First-principles data

Task: estimate the r²SCAN result for the (11-20) facet of AgGaNBr (space group No. 160) (film 8.3 angstroms in thickness).
Answer: surface energy γ 0.37 J m-2

Q: What does GGA-PBEsol give for CsTlClI (space group P4mm)?
A: The average electron effective mass is 0.35 mₑ.

Q: What does MACE-MPA-0 (machine-learned potential) give for the (11-20) surface of La2GaAlO6 (space group R-3) (10.8 Å film)?
A: The surface energy γ is 1.03 J m-2.

Q: What does r²SCAN give for the (100) facet of CsRbO2 (space group No. 44) (film 8.4 angstroms in thickness)?
A: The mean nearest-neighbour distance is 2.139 Å, the film thickness (nucleus to nucleus) is 6.682 Å and the minimum atomic pair distance r_min is 1.502 Å.

Task: estimate the AM05 result for the (0001) surface of ScZn3 (space group P63/mmc) (6.6 Å film).
Answer: vacuum work function 3.37 eV

Task: estimate the r²SCAN result for SrCa4S5 (space group No. 166).
Answer: lattice parameter a 4.081 Å and c-axis lattice parameter 50.02 Å

Q: What does GGA-PBEsol give for Ga3AlP3As (space group No. 160)?
A: The volume is 20.8 Å³ per atom.

Task: estimate the MACE-MPA-0 (machine-learned potential) result for In4PN3 (space group No. 215).
Answer: volume 18.0 Å³ per atom

Q: What does r²SCAN give for a neutral tellurium vacancy (next to 4 Te and 2 Zr) in a sheet of zirconium pentatelluride (ZrTe5) (36-atom supercell, Zr-rich conditions) (remark: doubtful: it includes the strain energy of another functional's geometry)?
A: The defect formation energy is 1.02 eV.

Q: What does MACE-MPA-0+D3(BJ) (machine-learned potential) give for Zn4Sn2SiGeO12 (space group No. 146)?
A: The arithmetic mean of the Voigt and Reuss shear moduli is 92.91 GPa, the Young's modulus E in the Hill approximation is 241.7 GPa, the elastic stiffness coefficient c11 is 359.8 GPa, the elastic stiffness coefficient c12 is 158.4 GPa, the elastic stiffness coefficient c13 is 127.9 GPa and the elastic stiffness coefficient c33 is 288.7 GPa.

Q: What does GGA-PBEsol give for the (001) facet of rutile-type molybdenum dioxide (film 5.4 angstroms in thickness)?
A: The surface energy γ is 1.48 J m-2.

Q: What does r²SCAN give for W2GeSi3 (space group Cm)?
A: The D(E) averaged from about 0.4 eV below to about 0.4 eV above EF is 0.124 states/eV per atom.

Task: estimate the GGA-PBEsol result for the (11-20) facet of LaTiAl4 (space group No. 191) (film 4.5 angstroms in thickness) (remark: doubtful).
Answer: D(E) averaged from about 0.2 eV below to about 0.2 eV above EF 0.780 states/eV per atom

Task: estimate the r²SCAN result for the (11-20) facet of Si2GeSn (space group No. 160) (H-capped slab of thickness 4.1 Å).
Answer: distance between the slab's top and bottom atomic planes, not counting H 2.132 Å and shortest distance between non-H atoms 2.385 Å

Q: What does r²SCAN give for the (11-20) facet of GaAlP2 (space group No. 156) (film 5.8 angstroms in thickness)?
A: The ionisation energy is 5.97 eV.

Q: What does MS2 give for the (110) facet of 3C-gallium phosphide (film 7.7 angstroms in thickness)?
A: The calculated electronic band gap is 1.44 eV.
In the lab, bulk GaP (zincblende, F-43m) shows a band gap of 2.35 eV (0 K).

Q: What does PET-OMat-S (machine-learned potential) give for a neutral silicon vacancy (next to 1 Ge, 4 Si and 5 W) in W4Ge3Si5 (space group No. 38) (supercell size: 24 atoms, reference: pure elements)?
A: The defect formation energy is 2.34 eV.

Task: estimate the MACE-MPA-0 (machine-learned potential) result for the (001) surface of CrB-type CaSi (space group Cmcm) (5.8 Å film).
Answer: surface energy γ 0.83 J m-2

Task: estimate the PBE0@PBE result for a two-dimensional crystal of indium monosulfide (InS) (space group No. 194) (layer count 4).
Answer: CBM depth below vacuum 4.24 eV

Task: estimate the GGA-PBEsol result for a zinc substitutional on gallium in monoclinic InGaO3 (12.5% Zn doping).
Answer: net μ_spin per cell 1 Bohr magnetons and largest local spin magnetic moment μ_spin 0.160 Bohr magnetons

Q: What does GGA-PBE give for a (010) film of PdNiSi2 (about 11 Å thick (on the ordered crystal's own axes))?
A: The D(E) averaged from about 0.2 eV below to about 0.2 eV above EF is 0.366 states/eV per atom.

Q: What does r²SCAN give for a germanium substitutional on bismuth (site 2 of 3) in trigonal platinum dibismuthide (space group No. 157) (1-in-18 replacement)?
A: The D(E) averaged from about 0.4 eV below to about 0.4 eV above EF is 0.392 states/eV per atom.

Task: estimate the GGA-PBEsol result for the (100) facet of YSc2InN4 (space group No. 139) (film 4.6 angstroms in thickness).
Answer: calculated minimum direct band gap 1.192 eV

Task: estimate the GGA-PBEsol result for Zn substituting for Ga in Ga2Al3P5 (space group Cm) (1 in 6).
Answer: substitutional energy 1.07 eV

Task: estimate the GGA-PBEsol result for the (100) surface of SnSi5 (space group I-4m2) (7.9 Å film, hydrogen-capped).
Answer: ionisation energy 4.46 eV

Task: estimate the GGA-PBEsol result for Zr2HfGeO8 (space group No. 82).
Answer: E_mix (ref. ZrGeO4 and ZrHfO4, both I41/a) -11.19 meV/atom

Q: What does GGA-PBE give for CuBiSCl2 (space group No. 63)?
A: The lattice parameter a is 4.078 Å, the b-axis length is 13.10 Å, the c-axis lattice parameter is 8.451 Å, the density ρ is 5.525 g/cm³, the mean nearest-neighbour distance is 2.555 Å and the minimum atomic pair distance r_min is 2.276 Å.
In experiments on it, a = 3.969, b = 12.786, c = 8.597 Å (diffraction, on the paper's own axes).

Task: estimate the GGA-PBEsol result for Ba2SrPbF4Cl2I2 (space group No. 6).
Answer: formation enthalpy -2.79 eV atom⁻¹

Q: What does GGA-PBE give for the (110) facet of alpha-tungsten monoboride (film 4.4 angstroms in thickness)?
A: The vacuum work function is 4.65 eV.

Task: estimate the HSE06@PBE result for the (10-10) facet of wurtzite magnesium selenide (space group No. 186) (film 14.6 angstroms in thickness).
Answer: calculated electronic band gap 3.55 eV
When bulk MgSe (zincblende, F-43m) is measured, the band gap is 4.0 eV.

Q: What does revPBE+D3 give for a germanium substitutional on aluminum in aluminum nitride (AlN) (space group No. 216) (1-in-27 replacement) (remark: doubtful)?
A: The net μ_spin per cell is 0.325 Bohr magnetons and the largest local spin magnetic moment μ_spin is 0.013 Bohr magnetons.

Q: What does r²SCAN give for the (010) facet of SnSiGe (space group No. 8) (H-capped slab of thickness 4.2 Å)?
A: The CBM depth below vacuum is 3.01 eV.